Simulation summary

Crystal	Space group	Case	Functional	Volume [Å³ per atom]	observed
1T-HfSe2	-	-	PBE+D3(BJ)	24.2	-
Li2NbBiO6	R3	+3% biaxial strain in the (0001) plane	MACE-MPA-0 (machine-learned potential)	13.0	-
MgZn2Se3	P3m1	-	MACE-MPA-0 (machine-learned potential)	24.9	-
In1 Te1	Fm-3m, cubic	under 2 GPa	r2SCAN meta-GGA	29.1	In1 Te1 (Fm-3m) at ambient pressure: volume 29.22 Å³/atom (diffraction)
ScAlN2	R-3m	-	PET-OMat-S+D3(BJ) (machine-learned potential)	9.7	-
B1 Ga1 N1 P1	P-6m2, hexagonal	-	DFT-LDA	14.8	-
HfGeSn3S5Se5	P3m1	-	PET-OMat-S+D3(BJ) (machine-learned potential)	23.2	-
Hg5 S4 Se1	I-4m2, tetragonal	-	PBEsol+D3(BJ)	25.5	-
LiRhGa2	Fm-3m	-	r2SCAN meta-GGA	13.6	volume 13.55 Å³/atom (diffraction)
Fe1 Te2	P-3m1, trigonal	-	DFT-LDA	22.3	Fe1 Te2 (Pnnm): volume 21.44 Å³/atom (diffraction)
Mg1 O3 Zn2	P-3m1, trigonal	under 3 GPa	PET-MAD-S 1.6 (machine-learned potential)	9.4	-
Mg1 O6 Sn3 Zn2	P3m1, trigonal	-	SevenNet-0 (machine-learned potential)	16.4	-